Computed values

At the LDA level, ScInBN3 (C2/m) shows a calculated bandgap energy of 0.0 eV. According to PBE, B5NP4 (R3m) has a calculated bandgap energy of 0.9 eV. According to GW (G0W0@PBEsol), WMoTe4 (P-6m2) (at 4 GPa) has a calculated bandgap energy of 0.8 eV. At the HSE06 level, WNb<sub>2</sub>VO<sub>8</sub> (Pm) (uniaxial strain ε = +3% along [100]) shows a calculated bandgap energy of 0.0 eV. At the HSEsol level, a two-dimensional structure of Sn2TeSSe2 (-0.75% biaxial strain in its plane) shows a calculated bandgap energy of 0.0 eV. At the GW (G0W0@PBE) level, KSrCO<sub>3</sub>F (P-6m2) shows a calculated bandgap energy of 6.8 eV. When it is measured, the optical gap is 6.36 eV (single crystal, UV transmission cut-off wavelength). According to PBE+D4, Ga<sub>2</sub>AlSbAs<sub>2</sub> (Imm2) has a calculated bandgap energy of 0.4 eV. At the PBE level, perovskite-type LaRh<sub>3</sub>B (pressurized to 4 GPa) shows a calculated bandgap energy of 0.0 eV. As measured, LaRh3B (Pm-3m) at ambient pressure has a band gap of 0 eV (a metal, no gap). According to HSE06@PBE, 2H-SiGe has a calculated bandgap energy of 1.0 eV. Experiment gives Si0.5Ge0.5 (alloy, amorphous) an optical gap of 1.45 eV (film, hydrogenated a-Si,Ge:H, about 50 at.% Ge, glow discharge, Tauc plot). At the HSE06@PBE level, B<sub>6</sub>P (boron subphosphide) (R-3m) (pressurized to 1.5 GPa) shows a calculated bandgap energy of 3.2 eV. In experiments on B6P (R-3m) at ambient pressure, the band gap is 3.35 eV. According to r2SCAN, Co4Ag3Al7 (P3m1) has a calculated bandgap energy of 0.0 eV. According to HSE06@PBE, Ge5SiN8 (F-43m) (+1% uniaxial strain along [001]) has a calculated bandgap energy of 2.9 eV.